DFT results

Compound & Symmetry & System & Method & Remark & Result & lab value \\
\hline
Mn3WO6 & R-3 & - & DFT-PBEsol & not the ground state & net magnetic moment μ 1.5 μ_B/atom & - \\
ordered Sr0.5Ca0.5PdAl3 & Amm2 & - & r2SCAN+rVV10 & - & atomic volume 20 Å³ per atom & - \\
PbZn2O3 & Immm & at 2.5 GPa & DFT-r2SCAN & doubtful & directional harmonic mean hole mass ⟨1/mh*⟩⁻¹ 0.874 m₀ & - \\
ReSTe & F-43m & -1.5% [110] uniaxial strain & PET-OMAD-S (machine-learned potential) & - & atomic volume 21 Å³ per atom & unstrained ReSTe (F-43m): volume = 21.11 Å³/atom (296 K, diffraction) \\
RbTe & P-62m & P = 1 GPa & LC-ωPBE & - & computed bandgap energy 6.0 eV & - \\
ordered Cd0.2Hg0.8Se0.2Te0.8 & Imm2 & - & SevenNet-l3i5 (machine-learned potential) & - & formation energy from the elements -0.2 eV/atom & - \\
CrFe2Pd & Fm-3m & - & RPA@PBEsol & not the ground state; doubtful: it includes the strain energy of another functional's geometry & formation energy from the elements 0.2 eV/atom & - \\
Mn6NiBi2 & P-62m & (10-10) plane strained biaxially by -1% & HSE03 & - & mean density of states in a window of roughly ±0.2 eV centred on EF 0.197 states/eV per atom; maximum atom-resolved spin moment 4.478 μB; ΔE vs. the undeformed cell 0.858 meV atom⁻¹; direction-averaged in-plane stress σip (positive for tension) -0.701 GPa & - \\